compound, symmetry, system, method, remark, result, lab value
HfIrTe, F-43m, -, rev-vdW-DF2, -, magnetic moment 0.00 μB/atom, -
NiAuCrS3, P3m1, -, r²SCAN, -, largest atomic moment 2.67 μB; magnetisation 0.00 T; lead of parallel spins over the best other order -22 meV per magnetic atom, -
K2AgTaO4, P4/mmm, -, r²SCAN, -, magnetic moment 0.00 μB/atom, -
Lu(BF4)F2, Pca21, -, "r²SCAN, of the electrons alone, at long wavelengths", -, refractive index 1.428; birefringence 0.031, -
Sr2AsI, R-3m, -, "r²SCAN, of the electrons alone, at long wavelengths", -, birefringence 0.098; refractive index 2.313, -
LiSrPd, P4/nmm, -, r²SCAN, -, volume 23.7 Å³/atom, -
famatinite-type In0.25Ga0.75P, I-42m, -, r²SCAN, -, electronic permittivity by r2SCAN 9.53, -
NdSb2, Cmce, -, r²SCAN+rVV10, 4f moments left out, magnetic moment 0.00 μB/atom, -
PrRuGe, P4/nmm, -, "PBEsol, harmonic", -, mean force constant of Ge by PBEsol 158 N/m, -
BiSbSe2Br2, P3m1, -, r²SCAN+rVV10, -, density 5.84 g/cm³; energy above competing phases 28 meV/atom; cohesive energy 2.82 eV/atom, -
CsLaHg2Zn2, P-3m1, -, r²SCAN, -, volume 31.0 Å³/atom, -
Cs2O2, Immm, -, HSE, without LO-TO splitting, highest zone-center phonon 874 cm-1, "highest zone-centre phonon = 742.5 cm⁻¹ (powder, Raman)"
RaAg2GeSe4, I222, -, r²SCAN+rVV10, -, density-of-states mass of the electrons 0.50 mₑ; electron mass in the lightest direction 0.38 mₑ; electron mass in the heaviest direction 0.48 mₑ; electrons' distance to the next band at their edge 1.98 eV; density-of-states mass of the holes 0.40 mₑ; hole mass in the lightest direction 0.33 mₑ, -
B2AsS, P-3m1, -, r²SCAN+rVV10, -, density-of-states mass of the electrons 3.30 mₑ; electron mass in the lightest direction 0.31 mₑ; electron mass in the heaviest direction 2.06 mₑ; electrons' distance to the next band at their edge 0.21 eV; density-of-states mass of the holes 2.28 mₑ; hole mass in the lightest direction 0.47 mₑ, -
CaB2C4, Amm2, -, "r²SCAN, at 300 K with vibrations", -, volume at 300 K with vibrations by r2SCAN 11.46 Å³ per atom, -
HfZr3, Pm-3m, -, r²SCAN+rVV10, -, magnetic moment 0.00 μB/atom, -
Cs2CaF4, I4/mmm, -, r²SCAN, -, volume 21.4 Å³/atom, -
Ba2PI, R-3m, -, r²SCAN, -, volume 40.8 Å³/atom, -
alpha-CsSnBr3, -, -, r²SCAN+rVV10, -, "lowest optical vibration at Γ 28 cm⁻¹; highest vibration at Γ, with the longitudinal shift 162 cm⁻¹; mean frequency of the polar vibrations 48 cm⁻¹", -
Ba2MgMoO6, Fm-3m, -, "a calculation of effective masses (r²SCAN on HSE06's structure, without spin-orbit coupling)", -, mean hole mass 2.27 mₑ; density-of-states mass of the electrons 2.74 mₑ; electron mass in the lightest direction 1.19 mₑ; electron mass in the heaviest direction 1.19 mₑ; electrons' distance to the next band at their edge 1.03 eV; density-of-states mass of the holes 7.62 mₑ, -
ZrRuSi3, I4mm, -, "PBEsol, Reuss's bound at 300 K", -, Reuss bulk modulus at 300 K by PBEsol 142 GPa, -
NaCa3N, P6_3/mmc, -, GGA-PBEsol, -, resistivity at 300 K 14.4 μΩ cm, -
KZrO2, R-3m, -, r²SCAN, -, magnetic moment 0.00 μB/atom, -
ScO(OH), R3m, -, r²SCAN+rVV10, -, volume 10.4 Å³/atom, -
UTeO5, Ama2, -, r²SCAN+rVV10, -, density 6.25 g/cm³; cohesive energy 5.57 eV/atom, "UTeO5 (schmitterite, Pbcm): density = 6.878 g/cm³"
AgCu3TiS4, P-43m, "temperature: 300, mass of: Ag, mass: 63.5", "Boltzmann equation in PET-MAD, on a structure that the potential relaxed and DFT didn't, with Ag's mass set to 63.5", -, "share of the lattice thermal conductivity that is tunnelling between modes at 300 K by the Boltzmann equation in a learned potential, with one element's mass changed 12 %; share of the heat-carrying phonons' scattering that is by four-phonon collisions at 300 K by the Boltzmann equation in a learned potential, with one element's mass changed 20 %; free path beyond which half of the heat is carried at 300 K by the Boltzmann equation in a learned potential, with one element's mass changed 22.3 nm; lattice thermal conductivity along a at 300 K by the Boltzmann equation in a learned potential, with one element's mass changed 1.29 W/(m K); lattice thermal conductivity along b at 300 K by the Boltzmann equation in a learned potential, with one element's mass changed 1.29 W/(m K); lattice thermal conductivity along c at 300 K by the Boltzmann equation in a learned potential, with one element's mass changed 1.29 W/(m K)", -
Bi2Se3, C2/m, -, HSE, -, calculated band gap 0.84 eV, "Bi2Se3 (tetradymite, R-3m): band gap = 0.27 eV (298 K)"
RbHgGeF6, C2/m, -, HSE, -, calculated band gap 4.11 eV, -
Ca2MgCd2, P4/mbm, -, r²SCAN, -, width of the hyperbolic range of photon energy 0.00 eV; chroma C* 9; lightness L* 88; redness a* 7; yellowness b* 6; least plasma energy over polarisations 5.15 eV, -
GeSiAs2O7, P1, -, r²SCAN+rVV10, -, magnetic moment 0.00 μB/atom, -
ThBi, Cmcm, -, r²SCAN, -, density 11.06 g/cm³; energy above competing phases 69 meV/atom; cohesive energy 4.79 eV/atom; states at Fermi level 0.42 per eV per atom, -
ScMg7, R-3m, -, r²SCAN, -, density 1.98 g/cm³; energy above competing phases 16 meV/atom; cohesive energy 2.00 eV/atom; states at Fermi level 0.46 per eV per atom, -